DFT results

ordered Mo0.5W0.5SSe (space group P-6m2, no. 187) | LDA | calculated smallest direct gap 0.744 eV; vs experiment: Mo0.5W0.5SSe (alloy, P63/mmc): optical gap 1.74 eV (nanostructure, UV-Vis absorbance)